First-principles data

In experiments on TiSi2 (Fddd), the bulk modulus is 148.9 GPa (single crystal, Hill average of Nakamura's measured elastic constants). According to DFT (PBEsol), C49-titanium disilicide has a compression modulus of 142 GPa.
At the r2SCAN meta-GGA level, Sc3Zn2Al [Cmmm] shows a compression modulus of 82 GPa.